Compound  Symmetry  System  Method  Remark  Result  experiment
monoclinic Mn3IrRhSe8  Cm, #8  at 1 GPa  OFR2  not the ground state  magnetic moment 0.8 μB per atom  -
trigonal ScBiO3  P-3m1, #164  -  rSCAN  doubtful: it includes the strain energy of another functional's geometry  formation energy -2.4 eV per atom  -
ScNbMnFe  P42/mmc  +4.5% biaxial strain in the (001) plane  r²SCAN  -  density of states within about 0.2 eV of the Fermi level 0.882 states/eV per atom; spin polarisation near the Fermi level -30.00 %; largest spin moment on one atom 3.390 μB  -
fcc indium  -  -  HSE06  -  density of states within about 0.2 eV of the Fermi level 0.344 states/eV per atom; mean Fermi velocity 18.68 10⁵ m/s  -
orthorhombic calcium zirconium oxide  Pnma, #62  +1.6% [010] uniaxial strain  HSE06  -  theoretical band gap 5.6 eV  -
TaMo  Fd-3m  on the lattice of WMo  r2SCAN+SOC  -  density of states within about 0.2 eV of the Fermi level 0.644 states/eV per atom  -
triclinic La4Ni3PtO10  P-1, #2  -2% equibiaxial strain in (001)  PBEsol  -  magnetic moment 0.2 μB per atom  -
tetragonal Cs2MnF2Cl4  I4/mmm, #139  -  WC  doubtful  hole mass (harmonic mean over directions) 1.477 m_e  -
vacancy-ordered double perovskite cesium hexaiodotellurate  -  -  DD-RSH-CAM  -  theoretical band gap 2.5 eV  optical gap = 1.52 eV (optical)
monoclinic C6H8P2O4S  P2_1/m, #11  -  HSE06+D3  -  theoretical smallest direct gap 2.246 eV  -
trigonal SrMn2Te3  P-3m1, #164  -  PBEsol  not the ground state  density of states within about 0.2 eV of the Fermi level 0.397 states/eV per atom; spin polarisation near the Fermi level 21.60 %; largest spin moment on one atom 4.201 μB  -
C3H5NS2  P-1  at 1.5 GPa  MACE-MPA-0+D3(BJ) (machine-learned potential)  -  volume 10 Å³ per atom  C3H5NS2 (P-1) at ambient pressure: volume = 11.34 Å³/atom (120 K, diffraction)
tetragonal ZrTiGe2O8  I-4, #82  -1.2% equibiaxial strain in (001)  PBEsol  doubtful  electron effective mass 5.99 electron masses  -
Cu8Ga  I4/mmm  -  optPBE-vdW  -  density of states within about 0.2 eV of the Fermi level 0.320 states/eV per atom  -
tetragonal MoWSi4  P4/nmm, #129  +1% equibiaxial strain in (001)  r2SCAN+rVV10  -  density of states within about 0.4 eV of the Fermi level 0.090 states/eV per atom  -
trigonal sulphur (S)  P3_221, #154  +1.5% [0001] uniaxial strain  HSE06+D3  -  mean transverse strain -0.242 %  -
monoclinic Sc4AsS4  C2/m, #12  +3% [100] uniaxial strain  HSE06  -  theoretical band gap 0.0 eV  -
monoclinic SrCaP4  C2, #5  at 1 GPa  r²SCAN  -  volume 22 Å³ per atom  -
Co4Al3Ge  P4/mmm  at 10 GPa  HSE06  -  theoretical band gap 0.0 eV  -
Ta5Pt  C2/m  -  HSE06  -  formation energy -0.3 eV per atom  -
tetragonal Sc5PSe4  I4/m, #87  -0.8% [100] uniaxial strain  MACE-MPA-0 (machine-learned potential)  -  volume 20 Å³ per atom  -
monoclinic C4H4As8  P2_1/c, #14  at 4 GPa  PBE0  -  theoretical smallest direct gap 0.585 eV  -
monoclinic bismuth tetroxide (BiO2)  C2/c, #15  +1% equibiaxial strain in (001)  LDA  -  electron effective mass 0.64 electron masses  -
monoclinic CZGSe (Cu2ZnGeSe4)  C2, #5  -  HSE06  -  theoretical band gap 1.1 eV  Cu2ZnGeSe4 (phase not stated): band gap = 1.6 eV (direct)
monoclinic Ag2CdSiSSe3  Cm, #8  -  GAM  without LO-TO splitting  highest zone-center phonon 462 cm⁻¹  -
BaLuCuS3  Cmcm  -  r²SCAN  -  formation energy -2.0 eV per atom  -
cubic barium bismuthate (BaBiO3)  Pm-3m, #221  at 6 GPa  HSE12  doubtful: the cells may differ in a second way, such as a distortion that only some of them made, so their differences needn't come from the stated change  density of states within about 0.4 eV of the Fermi level 0.109 states/eV per atom  -
Mg3Hg2STe4  R3m  +3% uniaxial strain along [1-100], other dimensions held  HSE06  -  mean distance to the nearest neighbour 2.747 Å; shortest distance from Te to its first shell of neighbours 2.789 Å; longest distance from Te to its first shell of neighbours 2.854 Å  -
tetragonal ZrAgZn6  P4/mmm, #123  -  HSE06  -  theoretical band gap 0.0 eV  -
eta-Cu2In  -  -  rVV10  doubtful: it includes the strain energy of another functional's geometry  formation energy 0.1 eV per atom  formation enthalpy = -24 kJ/mol (η)
trigonal Lu3Cu3SeS5  P31m, #157  -  r²SCAN  -  volume 20 Å³ per atom  -
Sc2Fe2Al  Immm  -  PBEsol  -  magnetic moment 0.2 μB per atom  -